Simulation summary

| Compound | Symmetry | Case | Functional | Remark | Theoretical electronic band gap [eV] | observed |
|---|---|---|---|---|---|---|
| CaO2 | I4/mmm | at 8 GPa | DD-RSH-CAM | - | 6.95 | - |
| CoAgCu<sub>2</sub>Al<sub>6</sub> | P3m1 | - | HSE03+SOC | - | 0.00 | - |
| ordered WSe<sub>1.25</sub>Te<sub>0.75</sub> | P3m1 | ε<sub>biax</sub> = +2% in the (0001) plane | rSCAN | - | 0.00 | - |
| YbFe<sub>2</sub>Ge<sub>2</sub> | I4/mmm | spin-unpolarized | BLYP | 4f levels left out | 0.00 | YbFe2Ge2 (I4/mmm): band gap 0 eV (a metal, no gap) |
| Ga<sub>2</sub>Si<sub>2</sub>S<sub>7</sub> | C2/m | - | evGW0@r²SCAN | - | 2.57 | - |
| Br<sub>3</sub>F | Cmc2<sub>1</sub> | P = 4 GPa | HSE06+D3 | - | 2.47 | - |
| SbN<sub>9</sub> | R-3 | P = 0.5 GPa | evGW0@r²SCAN | - | 5.11 | - |
| W<sub>2</sub>CoRh | P1 | - | DFT-r2SCAN | - | 0.00 | - |
| MgB<sub>2</sub>Se<sub>4</sub> | I4/m | lattice fixed to that of MgB<sub>2</sub>S<sub>4</sub> | DFT-PBEsol | - | 0.73 | - |
| NaScW<sub>2</sub>O<sub>8</sub> | P-3m1 | lattice fixed to that of NaAlW<sub>2</sub>O<sub>8</sub> | MS0 | - | 4.49 | - |
| beta-acetonitrile (C2H3N) | Cmc21 | - | r²SCAN+D3(BJ) | - | 6.84 | - |
| Ca<sub>3</sub>V<sub>2</sub>O<sub>6</sub> | R-3c | - | DFT-PBEsol | - | 0.00 | - |
| Sc<sub>3</sub>Au<sub>2</sub>Al<sub>4</sub> | C2/m | - | DFT-HSE06 | - | 0.00 | - |
| ordered BaAu<sub>3</sub>Si<sub>0.5</sub>Ge<sub>0.5</sub> | P4mm | - | mBEEF | - | 0.00 | - |
| VFe<sub>2</sub>Pd<sub>6</sub> | Fmmm | - | DFT-r2SCAN | doubtful | 0.00 | - |
| BiO<sub>2</sub> | P4<sub>2</sub>/mnm | - | DFT-HSE06 | - | 0.00 | BiO2 (C2/c): optical gap 2.0 eV (at an unstated temperature) |
| MoAu<sub>3</sub> | I4/mmm | - | DFT (LDA) | - | 0.00 | - |
| ordered Sr<sub>0.5</sub>Ca<sub>0.5</sub>Lu<sub>2</sub>O<sub>4</sub> | Amm2 | - | DFT-PBEsol | - | 2.83 | - |
| Ba<sub>2</sub>FeH<sub>6</sub> | Fm-3m | - | DFT-PBEsol | - | 0.91 | - |
| Ta<sub>2</sub>Nb<sub>2</sub>Ru<sub>5</sub>Co | Cm | Cm configuration, 60% heteroatomic pairs | DFT-HSE06 | - | 0.00 | - |
| Ca<sub>2</sub>SbH | P4/nmm | - | DFT-PBEsol | - | 0.31 | - |
| InGa<sub>3</sub>Al<sub>2</sub>N<sub>6</sub> | C222 | ε<sub>biax</sub> = -2% in the (001) plane | DFT-r2SCAN | - | 2.29 | - |
| PdNiGe<sub>2</sub> | P2<sub>1</sub>/m | P = 6 GPa | DFT-HSE06 | - | 0.00 | - |
| Y<sub>4</sub>Sb<sub>3</sub>Bi | Cmmm | - | DFT-r2SCAN | - | 0.00 | - |